First-principles data

compound  space group  case  theory  remark  result  experimental value
Ag4In  I4/m  Li substituting for Ag, 25% Li  TPSS  -  density of states within about 0.4 eV of the Fermi level 0.274 states/eV per atom  -
Sr4Mg3Al  P4/mmm  -  r2SCAN+SOC  -  density of states within about 0.4 eV of the Fermi level 0.738 states/eV per atom  -
VNb2Si2  P4/mbm, #127  neutral Si vacancy, 30-atom cell  DFT-PBEsol  -  density of states within about 0.4 eV of the Fermi level 0.657 states/eV per atom  -
Al2Ti3HfC2  P3m1, #156  Zr-for-Ti substitution (site 3 of 3), 1 in 12  MS1  -  density of states within about 0.4 eV of the Fermi level 0.359 states/eV per atom  -
Sn3RuLa  I4mm, #107  In-for-Sn substitution (6-fold site), 1 in 15  hybrid DFT (HSE06)  -  density of states within about 0.4 eV of the Fermi level 0.344 states/eV per atom  -
Ni3Mg2B  R-3m, #166  -  DFT (r2SCAN)  -  density of states within about 0.4 eV of the Fermi level 0.444 states/eV per atom  -
famatinite Cu3SbS4  I-42m  Cd substituting for Sb, 1 in 4  DFT-PBEsol  -  density of states within about 0.4 eV of the Fermi level 0.454 states/eV per atom  -
AgCuSnTe3  P21/m  neutral Cu-on-Te antisite (next to 3 Ag, 2 Sn and 1 Te), 24-atom cell  r2SCAN+D3(BJ)-ATM+SOC  doubtful: the cells may differ in a second way, such as a distortion that only some of them made, so their differences needn't come from the stated change  density of states within about 0.4 eV of the Fermi level 0.402 states/eV per atom  -
ZrIrPtZn  I-4m2  Nb substituting for Zr, 1 in 8  DFT (LDA)  -  density of states within about 0.4 eV of the Fermi level 0.336 states/eV per atom  -
Pt7Cu  Fm-3m  Hf substituting for Cu, 1 in 4  DFT-PBEsol  doubtful  density of states within about 0.4 eV of the Fermi level 1.057 states/eV per atom  -
D022 vanadium trialuminide  I4/mmm, #139  -  r2SCAN-L  doubtful: the average over energy may be far from the value at the Fermi level itself, and can even change the other way  density of states within about 0.4 eV of the Fermi level 0.272 states/eV per atom  -
Zn3Pt4Ta  P4/mmm, #123  Ga-for-Zn substitution (site 2 of 2), 16.7% Ga  MS-B86bl  -  density of states within about 0.4 eV of the Fermi level 0.343 states/eV per atom  -
Mo5Hf5Ge6  P321, #150  neutral Mo vacancy (14-fold site), 32-atom cell  DFT (LDA)  -  density of states within about 0.4 eV of the Fermi level 0.668 states/eV per atom  -
V2NbS6  P-31m, #162  -  DFT (LDA)  -  density of states within about 0.4 eV of the Fermi level 0.709 states/eV per atom; spin polarisation near the Fermi level 8.84 %; largest spin moment on one atom 0.426 μB  -
PtPd14Bi  Amm2  -  DFT (r2SCAN)  -  density of states within about 0.4 eV of the Fermi level 1.454 states/eV per atom  -
CaC6  P63/mmc  neutral Ca vacancy, 42-atom cell  hybrid DFT (HSE06)  -  density of states within about 0.4 eV of the Fermi level 0.174 states/eV per atom  -
NbTi4ZrN6  P2/m, #10  neutral Ti vacancy (site 1 of 2), 24-atom cell  LAK  -  density of states within about 0.4 eV of the Fermi level 0.351 states/eV per atom  -
ZrHf2ScN4  P2/m, #10  neutral Hf vacancy (site 1 of 2), 32-atom cell  DFT (r2SCAN)  -  density of states within about 0.4 eV of the Fermi level 0.228 states/eV per atom  -
Zn4CuCa2Ge3  P-4m2, #115  neutral Ge vacancy (4-fold site), 30-atom cell  DFT (LDA)  -  density of states within about 0.4 eV of the Fermi level 0.337 states/eV per atom  -
Rh7Ni  Fm-3m  Cu substituting for Ni, 1 in 4  hybrid DFT (HSE06)  -  density of states within about 0.4 eV of the Fermi level 0.789 states/eV per atom; spin polarisation near the Fermi level -12.87 %; net spin moment of the cell 10.55 μB; largest spin moment on one atom 1.361 μB  -
Cu2Sb-type manganese aluminum germanide  -  -  DFT-PBEsol  -  density of states within about 0.4 eV of the Fermi level 0.561 states/eV per atom; spin polarisation near the Fermi level -40.18 %; largest spin moment on one atom 1.787 μB  ordered moment 1.4 μB (powder, for Mn, neutron diffraction)
Ti3Sn  Pm-3n  -  MS-B86bl  -  density of states within about 0.4 eV of the Fermi level 1.457 states/eV per atom  -
Cu2Te (copper(I) telluride)  C2/m, #12  neutral Cu vacancy (9-fold site), 24-atom cell  HSEsol  -  density of states within about 0.4 eV of the Fermi level 0.163 states/eV per atom  -
RhNb3  Pm-3n, #223  -  optB88-vdW  -  density of states within about 0.4 eV of the Fermi level 0.955 states/eV per atom  -
beta-tungsten  -  substitutional Cr atom (12-fold site), 1 in 32  HISS  -  density of states within about 0.4 eV of the Fermi level 0.235 states/eV per atom  -
Ge8SiC  Imm2  neutral C vacancy, 50-atom cell  DFT (r2SCAN)  -  density of states within about 0.4 eV of the Fermi level 0.142 states/eV per atom  -
TiZr3Sb2As2  P3m1, #156  neutral Sb antisite on the Ti site, 32-atom cell  DFT-PBEsol  -  density of states within about 0.4 eV of the Fermi level 0.395 states/eV per atom  -
Co3Rh3WTi  P-4m2, #115  neutral Co vacancy (next to 4 Co, 4 Rh and 4 W), 32-atom cell  DFT-PBEsol  -  density of states within about 0.4 eV of the Fermi level 0.906 states/eV per atom  -
PbAu2Yb2  P4/mbm, #127  Sn-for-Pb substitution, 1 in 6  SG4  -  density of states within about 0.4 eV of the Fermi level 0.430 states/eV per atom  -
Al5W  P6322, #182  -  TPSS  -  density of states within about 0.4 eV of the Fermi level 0.195 states/eV per atom  -
A15 AlMo3  Pm-3n, #223  -  DFT (r2SCAN)  -  density of states within about 0.4 eV of the Fermi level 0.435 states/eV per atom  -
Sn6Ge14As  Cm, #8  close pair  DFT (r2SCAN)  -  density of states within about 0.4 eV of the Fermi level 0.099 states/eV per atom  -